First-principles data

* PtPd2NiSi4 in P4mm, -3.6% equibiaxial strain in (001), other strain components zero: PBEsol elastic strain energy 47.90 meV/atom, average of the two in-plane principal stresses (tension taken as positive) -17.18 GPa
* Si2N2O in Cmc21, at 5 GPa: HSE06@PBE theoretical E_g^dir 6.746 eV
* alpha-LiAlO2 in R-3m, +2.4% biaxial strain in the (0001) plane: PBEsol (remark: without LO-TO splitting) highest Γ-point phonon frequency 685 cm⁻¹
* Ga2AlSbN2As2 in P3m1: WC heat of formation -0.20 eV/atom
* SrCr2As2 in I4/mmm: PBE cell parameter a 3.926 angstrom, unit cell dimension c 13.10 angstrom, density 5.615 g/cc, mean nearest-neighbour distance 2.647 angstrom, shortest bond length from Cr to its first coordination sphere 2.490 angstrom, longest Cr bond length in the first coordination shell 2.776 angstrom; vs measured: a = 3.918, c = 13.05 Å
* InAlP2 in R3m, at 8 GPa: HSE06@PBE theoretical bandgap 1.86 eV; vs measured: Al0.5In0.5P (alloy, F-43m): smallest direct gap 2.61 eV (film, 6e+17 carriers per cm³, p-type cladding layer in laser structure, photoreflectance)
* In2AlSb3 in I-4m2: PBEsol (remark: doubtful: it includes the strain energy of another functional's geometry) heat of formation -0.07 eV/atom
* 3R-WS2 in R3m, ε_biax = -1.2% in the (0001) plane: vdW-DF-C09 electron effective mass m* 0.48 m₀
* In2Ga5P7 in R3m, +1.5% equibiaxial strain in (0001), other strain components zero: PET-OMat-S (machine-learned potential) elastic strain energy 5.078 meV/atom, average of the two in-plane principal stresses (tension taken as positive) 2.338 GPa
* CoFe in Cmmm: PET-OMat-S (machine-learned potential) average volume per atom 11.4 Å³ per atom; vs measured: CoFe (Pm-3m): volume 11.66 Å³/atom (diffraction)
* vacancy-ordered double perovskite Rb2SnCl6 in Fm-3m: AM05 average volume per atom 30.4 Å³ per atom; vs measured: volume 28.94 Å³/atom (diffraction)
* Ir2B3 in C2/m, -0.75% uniaxial strain parallel to [001]: r2SCAN average volume per atom 10.1 Å³ per atom
* TaNbN2 in Imm2, ε_biax = -3% in the (001) plane: PBEsol average volume per atom 10.2 Å³ per atom
* YLuAl2O6 in I-42m: PBEsol (remark: doubtful) hole eff. mass (directional harmonic avg.) 1.006 m₀
* NaYC2O6 in C2, +1.6% uniaxial strain parallel to [100]: MACE-MPA-0 (machine-learned potential) elastic strain energy 0.707 meV/atom, σ (uniaxial, tension positive) 1.129 GPa
* H2PbO2 in Cm: LDA theoretical E_g^dir 2.446 eV
* NbTi3Si4 in Pmmm, ε_biax = +2.4% in the (001) plane: PBEsol cell parameter a 3.634 angstrom, cell parameter along the b axis 4.417 angstrom, unit cell dimension c 7.387 angstrom, density 4.885 g/cc, mean nearest-neighbour distance 2.583 angstrom, shortest bond length from Si to its first coordination sphere 2.564 angstrom
* InGaAl4N6 in Cm, -2.25% strain along [010], no Poisson relaxation: PBEsol mean nearest-neighbour distance 1.901 angstrom, shortest bond length from N to its first coordination sphere 1.855 angstrom, longest N bond length in the first coordination shell 2.100 angstrom
* Sr2PbZrO6 in Fm-3m: PBEsol electron effective mass m* 0.38 m₀
* Zn3N2O8 in P21/c: SCAN hole eff. mass (directional harmonic avg.) 1.764 m₀
* SrCu2Sb2 in P4/nmm, +1% biaxial strain in the (001) plane: LDA (VWN) electronic density of states near the Fermi level (within about 0.2 eV) 0.320 states/eV per atom
* CaAl2Si2-type BaCd2As2 in P-3m1: r2SCAN (remark: without LO-TO splitting) highest Γ-point phonon frequency 163 cm⁻¹
* 24R-SiC in R3m, pressure: 1.5 GPa: LDA cell parameter a 3.061 angstrom, unit cell dimension c 60.05 angstrom, density 3.280 g/cc, mean nearest-neighbour distance 1.874 angstrom, shortest bond length from C to its first coordination sphere 1.873 angstrom, longest C bond length in the first coordination shell 1.882 angstrom; vs measured: SiC (27R, R3m) at ambient pressure: a = 3.079, c = 67.996 Å; SiC (phase not stated) at ambient pressure: density 3.21 g/cm³ (pore-free)
* NiFe in P4/nmm, ε_biax = -2% in the (110) plane: PBE (remark: doubtful) spin polarization around the Fermi energy -55.41 %